Computed values

compound; symmetry; functional; result; experimental value
NaNb3O8; P21/m; r²SCANh; net magnetic moment μ 0.00 μB/atom; -
CuLuO₃; Pnma; r²SCAN+U; "elongation of the equilibrium crystal shape 1.07; flatness of the Wulff construction 1.17; largest {hkl} Wulff area fraction 28 %; ⟨γ⟩_Wulff 1.44 J m⁻²; nanoparticle formation energy (size 5 nm) -2.131 eV per atom; equilibrium morphology sphericity 0.95"; -
Ti2Co5Al; I41/amd; DFT-r2SCAN; formation energy per atom -0.36 eV per atom; -
Nb₃BaO₆; R32; DFT-r2SCAN; net magnetic moment μ 0.00 μB/atom; -
(103) In₂MgSe₄ surface; I-4; r²SCAN+rVV10; E_surf 0.67 J m⁻²; -
Lu₂Sr₃Si₃O₁₂; Ia-3d; DFT-r2SCAN; net magnetic moment μ 0.00 μB/atom; -
GaAlS3; Pnma; r²SCAN+rVV10; "modulus of rigidity 28 GPa; E 69 GPa"; -
(103) Bi₂Pd₂Ba surface; P2₁/m; r²SCAN+rVV10; WF 3.68 eV; -
BiLu₂O₂; P-3m1; r²SCAN+rVV10; formation energy per atom -2.83 eV per atom; -
(31-2) Zr₇La₈SrN₁₆ surface; P-1; DFT-r2SCAN; WF 1.54 eV; -
NbIr; P4/mmm; DFT-r2SCAN; atomic volume 15.8 Å^3/atom; volume 15.66 Å³/atom (diffraction)
kotulskite (PdTe); -; DFT-r2SCAN; formation energy per atom -0.35 eV per atom; formation enthalpy -9 kcal/mol (298 K)